Compound  Space group  Case  experiment  Theory  Remark  Result
ZnSc2O4 spinel  -  -  -  GGA-PBEsol  -  hole mass (harmonic mean over directions) 0.938 m_e
normal spinel cobalt gallate  -  +2% uniaxial strain along [110]  -  GGA-PBE  -  density 5.737 g/cm³; mean distance to the nearest neighbour 2.001 Å; shortest distance from Co to its first shell of neighbours 1.991 Å; longest distance from Co to its first shell of neighbours 2.005 Å; mean transverse strain -0.609 %
MoP2  P63/mmc  -  -  vdW-DF  -  density of states within about 0.4 eV of the Fermi level 0.766 states/eV per atom
SrPSe3  P21/c  +1.5% biaxial strain in the (001) plane  -  GGA-PBE  -  energy relative to the unstrained cell 1.002 meV/atom; mean in-plane stress, positive in tension 0.517 GPa
Cd6S3Se2Te  P31m  +3% uniaxial strain along [1-100]  -  PBE0@PBE  -  calculated band gap 1.94 eV
Ba3CaF8  Pm-3m  -  -  GGA-PBE  -  lattice constant a 6.089 Å; density 4.443 g/cm³; mean distance to the nearest neighbour 2.543 Å
RhPt  R-3m  +3.6% shear strain between [1-100] and [11-20]  -  LDA  -  density of states within about 0.2 eV of the Fermi level 1.667 states/eV per atom; mean Fermi velocity 4.344 10⁵ m/s
Mo2N  R-3m  +2.25% shear strain between [0001] and [1-100]  -  PET-OMAD-S (machine-learned potential)  -  energy relative to the unstrained cell 3.565 meV/atom; shear stress 4.285 GPa
Ag3In4Sb  Pm  +0.75% shear strain between [100] and [010]  -  SevenNet-l3i5 (machine-learned potential)  -  energy relative to the unstrained cell 0.042 meV/atom; shear stress 0.071 GPa
caesium sulphide  P42/mnm  -  Cs2S (Pnma): volume = 39.93 Å³/atom (diffraction)  PET-OMat-S+D3(BJ) (machine-learned potential)  -  volume 53.6 Å³ per atom
ZrTiGeSi3  C2  -3% biaxial strain in the (001) plane  -  PW91  -  calculated band gap 0.00 eV
Na6CS  P-6m2  -  -  MACE-MPA-0 (machine-learned potential)  without LO-TO splitting  highest zone-center phonon 302 cm⁻¹